Calculated properties

Calculations on Li2Si3O7 in Pbcm with DD-r2SCANH yield a theoretical lowest direct bandgap of 9.902 eV. Calculations on NiPbH$_{6}$ in #166 (+1.2% equibiaxial strain in (10$\bar{1}$0)) with HSE06+BSE yield a refractive index at λ = 589 nm from the Bethe–Salpeter equation of 3.351. Calculations on Ba$_{4}$SrO$_{5}$ in #87 with HSE06 hybrid DFT yield a theoretical lowest direct bandgap of 3.470 eV and a direction-averaged hole mass m$_{h}$ (harmonic mean) of 0.937 m_e. Calculations on Ni$_{2}$Mo$_{2}$AgCu$_{3}$ in #99 (in the unit cell of Ti$_{2}$Mo$_{2}$AgCu$_{3}$) with SG4 yield a density of states within about 0.2 eV of the Fermi energy of 1.050 states/eV per atom. With optPBE-vdW, we obtain for CoAlPb in Pnma a density of states within about 0.4 eV of the Fermi energy of 0.643 states/eV per atom. With GGA-PBEsol, we obtain for Rb$_{2}$Cu$_{2}$TiS$_{4}$ in #132 (+1% equibiaxial strain in (001)) an energy difference ΔE with respect to the unstrained lattice of 0.994 meV per atom and a mean in-plane stress (negative in compression) of 0.846 GPa. With GGA-PBEsol, we obtain for CoNi$_{2}$Li in #123 a ΔH$_{f}$ of 0.05 eV atom⁻¹. Calculations on ErCoC in #131 (ε = +1.6% along [100], all other strain components zero) with r2SCAN meta-GGA (remark: doubtful: the cells may be in different spin or electronic states, so their differences needn't come from the stated change) yield a density of states within about 0.2 eV of the Fermi energy of 0.584 states/eV per atom, a spin polarization near the Fermi level of -40.77 %, a maximum local spin moment of 2.919 μB, an energy difference ΔE with respect to the unstrained lattice of 15.83 meV per atom and a stress along the uniaxial loading direction (positive for tension) of 4.929 GPa. With r2SCAN meta-GGA, we obtain for TlSbTe2 in R-3m (at 4.5 GPa) a theoretical energy band gap of 0.00 eV. Calculations on Ni$_{2}$AuCu$_{6}$Sn$_{3}$ in #44 (at a pressure of 20 GPa) with GGA-PBEsol yield a density of states within about 0.4 eV of the Fermi energy of 0.360 states/eV per atom. Calculations on Rh6MnCuGa8 in I4/mmm with r2SCAN meta-GGA yield a density of states within about 0.4 eV of the Fermi energy of 0.367 states/eV per atom, a spin polarization near the Fermi level of -13.28 % and a maximum local spin moment of 3.012 μB. Calculations on LaPtNiIn$_{2}$ in #129 with PET-OMat-S (machine-learned potential) yield a ΔH$_{f}$ of -0.56 eV atom⁻¹. Calculations on W$_{2}$MnPtNi$_{2}$ in #99 with PET-OMat-S (machine-learned potential) (remark: not the ground state) yield an average volume per atom of 13.5 A^3/atom. With r2SCAN+D3(BJ), we obtain for Mo2SSe3 in P3m1 a single-crystal elastic constant C33 of 54.81 GPa, a single-crystal elastic constant C44 of 17.41 GPa and a ν (Hill average) of 0.217. With r2SCAN meta-GGA, we obtain for C54 TiSi2 in Fddd an average volume per atom of 14.0 A^3/atom. When it is measured, the volume is 14.14 Å³/atom (diffraction). With DFT-LDA, we obtain for Ti$_{3}$ZrO in #221 a bulk modulus B$_{0}$ of 162 GPa. Calculations on BaTiH4 in R-3m with MACE-MPA-0 (machine-learned potential) yield a bulk modulus B$_{0}$ of 40 GPa. Calculations on RuNi$_{3}$ in #221 with GGA-PBEsol yield a ν (Hill average) of 0.315, an isotropic aggregate V$_{P}$ of 6.260 km/s, an aggregate shear-wave velocity V$_{S}$ of 3.252 km/s and a Debye temperature (elastic) of 485.1 K. With r2SCAN meta-GGA, we obtain for CdZn$_{4}$S$_{2}$Se$_{3}$ in #44 an electron effective mass of 0.15 m_e. With r2SCAN meta-GGA, we obtain for MgCuAlTe$_{3}$ in #8 a VRH shear modulus G of 20.35 GPa, a Young's modulus E in the Hill approximation of 53.49 GPa, a ν (Hill average) of 0.314, an isotropic aggregate V$_{P}$ of 4.010 km/s and an aggregate shear-wave velocity V$_{S}$ of 2.086 km/s. Calculations on BaSrCa2Bi2O in I4mm (on the lattice of BaSrCa2Sb2O) with GGA-PBEsol yield an electron effective mass of 0.11 m_e. With DD-PBE0, we obtain for Sr2YTaO6 in P21/c (at 8 GPa) a theoretical energy band gap of 6.06 eV. As measured, Sr2YTaO6 (P21/c) at ambient pressure has a band gap of 4.7 eV (powder, diffuse reflectance). Calculations on Ag$_{12}$In$_{3}$Sn in #123 with r2SCAN meta-GGA yield a bulk modulus B$_{0}$ of 91 GPa. With PBEsol+D3(BJ), we obtain for naphthalene (C$_{10}$H$_{8}$) (remark: doubtful: it includes the strain energy of another functional's geometry) a ΔH$_{f}$ of 0.00 eV atom⁻¹. Experiment gives it a formation enthalpy of 78.53 kJ/mol (298.15 K, combustion calorimetry).